We ran r²SCAN+D3 on 1T-TiSe2 in P-3m1 and found that its cell length a is 3.536 angstrom and its unit cell dimension c is 6.044 angstrom. As measured, TiSe2 (P-3m1) has a = 3.541, c = 5.986 Å (CdI2 type).

When Pr3Ga3Ge2O10S3 in P-62c is calculated with DFT (PBE), the cell length a is 10.216 angstrom and the unit cell dimension c is 7.466 angstrom.

When BeAl6O10 in P21/c is calculated with PBE0, the cell length a is 8.911 angstrom, the b-axis length is 13.802 angstrom, the unit cell dimension c is 9.540 angstrom and the β angle is 90.03 deg.

When ilmenite-type NaBiO3 is calculated with DFT (PBE), the cell length a is 5.672 angstrom and the unit cell dimension c is 16.301 angstrom. As measured, it has a = 5.567, c = 15.989 Å (diffraction).

We ran r2SCAN meta-GGA on half-Heusler MnPtSn and found that its cell length a is 6.213 angstrom. When MnPtSn (F-43m) is measured, a = 6.25 Å (cubic half-Heusler, 300 K, powder XRD).

When In2BP3O12 in P63/m is calculated with DFT-LDA, the cell length a is 8.132 angstrom and the unit cell dimension c is 7.702 angstrom. Measurements on it find a = 8.17, c = 7.737 Å (293 K, diffraction).

We ran revPBE+D3 on Li2Mo2O5(SeO3)2 in Pmn21 and found that its cell length a is 8.301 angstrom, its b-axis length is 16.709 angstrom and its unit cell dimension c is 19.274 angstrom.

We ran r²SCAN-L on Tl4CdI6 in P4/mnc and found that its cell length a is 9.333 angstrom and its unit cell dimension c is 9.848 angstrom. Experiment gives Tl4CdI6 (P4/mnc) a = 9.229, c = 9.605 Å (293 K, diffraction).

We ran r²SCAN+rVV10 on B2 YAu in Pm-3m and found that its cell length a is 3.568 angstrom. In experiments on it, a = 3.559 Å (diffraction).

When B2 TlBr is calculated with r²SCAN+D3, the cell length a is 3.962 angstrom. Measurements on it find a = 3.97 Å (cubic).

When GdCd4O(BO3)3 in Cm is calculated with HSEsol, the cell length a is 7.859 angstrom, the b-axis length is 15.570 angstrom, the unit cell dimension c is 3.501 angstrom and the β angle is 100.06 deg.

When Ba3InS4Cl in I4/mcm is calculated with RPBE, the cell length a is 8.614 angstrom and the unit cell dimension c is 14.714 angstrom. In the lab, it shows a = 8.361, c = 14.381 Å (296 K, diffraction).